DFT results

r2SCAN meta-GGA run on K2MgAu9 (space group Pmm2) finished: K_0 = 83 GPa
r2SCAN+U run on K₂Ni₂Ti₂O₇ (space group #162) finished: K_0 = 110 GPa
r2SCAN+U run on Ni₈HfNb₁₅O₄₈ (space group #1) finished: K_0 = 165 GPa
r2SCAN meta-GGA run on hexagonal close-packed Ru finished: K_0 = 340 GPa; vs experiment: bulk modulus 320.8 GPa (hcp)
r2SCAN meta-GGA run on thortveitite-type In₂Si₂O₇ finished: K_0 = 171 GPa
r2SCAN meta-GGA run on YAl₂ (space group #194) finished: K_0 = 85 GPa; vs experiment: YAl2 (Fd-3m): bulk modulus 80 GPa
r2SCAN meta-GGA run on VIr₂Pt₆ (space group #162) finished: K_0 = 278 GPa
r2SCAN meta-GGA run on Li₅Ba₆Cu₅MgGe₄Si₂S₂₄ (space group #1) finished: K_0 = 46 GPa
r2SCAN meta-GGA run on MoO₃ (space group #19) finished: K_0 = 73 GPa
r2SCAN meta-GGA run on rock salt ZrN finished: K_0 = 264 GPa; vs experiment: bulk modulus 216 GPa (single crystal, from measured single-crystal elastic constants)
r2SCAN meta-GGA run on Mn₂Pd₉I (space group #115) finished: K_0 = 62 GPa
r2SCAN meta-GGA run on TiTcSi (space group #62) finished: K_0 = 204 GPa
r2SCAN meta-GGA run on Li2SrCu2N2 (space group P4/mbm) finished: K_0 = 83 GPa
r2SCAN meta-GGA run on Ba₄NiFeMo₂O₁₂ (space group #123) finished: K_0 = 147 GPa
r2SCAN meta-GGA run on Mg₂AuO₂Cl (space group #166) finished: K_0 = 93 GPa
DFT (PBEsol) run on ZrPt₅Al (space group #12) finished: K_0 = 234 GPa